DFT-r2SCAN gives rhombohedral Cd$_4$ZnSTe$_4$ [R3m, No. 160] (-0.5% isotropic strain within the (11$\bar{2}$0) plane) a mean atomic volume of 31.6 A^3/atom. rSCAN gives InPO4 [F-43m] a mean atomic volume of 22.2 A^3/atom. Experimentally, InPO4 (Cmcm) has a volume of 11.75 Å³/atom (diffraction). DFT-HSE06 gives rhombohedral CdHgSTe [R3m, No. 160] a mean atomic volume of 30.3 A^3/atom. BEEF-vdW predicts that orthorhombic Sc$_2$ZrPd$_3$ [Immm, No. 71] has a mean atomic volume of 19.4 A^3/atom. PET-OMat-S (machine-learned potential) predicts that Sc2Ni2Si [Immm] has a mean atomic volume of 15.5 A^3/atom. SCAN+rVV10 predicts that rhombohedral RbKBaSrI$_6$ [R3, No. 146] has a mean atomic volume of 50.4 A^3/atom. vdW-DF-C09 predicts that tetragonal LiLa$_2$AuO$_2$Se$_2$ [P$\bar{4}$m2, No. 115] (+1.6% isotropic strain within the (001) plane) has a mean atomic volume of 19.2 A^3/atom. rev-vdW-DF2 predicts that Y4Ge2Br3Cl [Cm] has a mean atomic volume of 28.2 A^3/atom. r2SCAN+rVV10 gives tetragonal Zr$_4$NiCo [I422, No. 97] a mean atomic volume of 18.0 A^3/atom. rev-vdW-DF2 predicts that Cu2CdGeS2Se2 [Fmm2] has a mean atomic volume of 22.1 A^3/atom. DFT (LDA) predicts that PtPdNi2Si2 [P4mm] has a mean atomic volume of 12.2 A^3/atom. PET-OMat-S (machine-learned potential) predicts that IrCoGeSi [Pmn21] (remark: doubtful: it relaxed to a cell whose proportions differ from the given one's by over 8%) has a mean atomic volume of 14.1 A^3/atom.